First-principles data

Compound & Space group & Case & Method & Remark & Result & measured \\
\hline
alpha-CdSO4 & Pmn21 & - & PET-OMAD-S (machine-learned potential) & - & bulk modulus 59 GPa & - \\
ZrSnPtS4Se2 & Cm & - & r²SCAN+rVV10 & - & mean Sn–neighbor distance (6 nearest neighbors) 2.634 angstrom; mean Pt–neighbor distance (6 nearest neighbors) 2.449 angstrom & - \\
LaSc2Ga2 & I4/mmm & - & PET-OMat-S (machine-learned potential) & - & isotropic shear modulus μ (Hill approximation) 32.60 GPa; E_VRH 83.05 GPa; c11 82.81 GPa; c12 48.30 GPa; c13 44.37 GPa; c33 115.2 GPa & - \\
TiVMoCu & F-43m & - & SG4 & - & bulk modulus 187 GPa & - \\
hexagonal YMgAl & P6̄2m & - & r²SCAN & - & crystallographic density D_x 3.321 g/cm3; mean distance to the closest neighbouring atom 2.930 angstrom; lattice constant a 7.203 angstrom; c-axis lattice parameter 4.679 angstrom; mean first-shell distance at the Mg site 3.012 angstrom & - \\
orthorhombic MgSiPSb & I2₁2₁2₁ & in the unit cell of MgSiPAs & GGA-PBEsol & - & lowest zone-centre optic mode frequency (negative when imaginary) -25.52 cm^-1 & - \\
monoclinic La₂AgAuIn₂Ga₄ & C2 & +1.6% biaxial (001) strain at constant perpendicular cell length & r²SCAN & - & mean distance to the closest neighbouring atom 2.753 angstrom; minimum distance from Au to its nearest neighbors 2.519 angstrom; maximum first-shell bond length around gold 2.735 angstrom & - \\
monoclinic NaLa₂CsTe₄ & P2/m & in the unit cell of NaLa₂TlTe₄ & GGA-PBEsol & - & lowest zone-centre optic mode frequency (negative when imaginary) 31.49 cm^-1 & - \\
Hf3TaSe6Te2 & P2/m & - & r²SCAN+rVV10 & - & mean atomic volume 25.8 Å^3/atom & - \\
monoclinic CuBO₂ & C2/m & - & GGA-PBEsol & without LO-TO splitting & highest-frequency Γ mode without LO–TO splitting 1227 cm^-1 & - \\
tetragonal BaSc₂ZnSe₅ & I4/mcm & - & HISS & - & calculated bandgap 1.10 eV & - \\
hexagonal BaO & P6₃/mmc & B4-type starting model & GGA-PBEsol & - & lowest zone-centre optic mode frequency (negative when imaginary) 75.88 cm^-1; isotropic average of the lattice thermal conductivity tensor at 300 K 5.195 W/(m K); κ_L (⊥ c, 300 K) 4.495 W/(m K); κ_L,c(300 K) 6.596 W/(m K); average lattice thermal conductivity of the isotopically pure crystal at 300 K 5.206 W/(m K) & BaO (Fm-3m): thermal conductivity 3 W/(m K) (ceramic, 298 K), thermal conductivity 2.3 W/(m K) (300 K) \\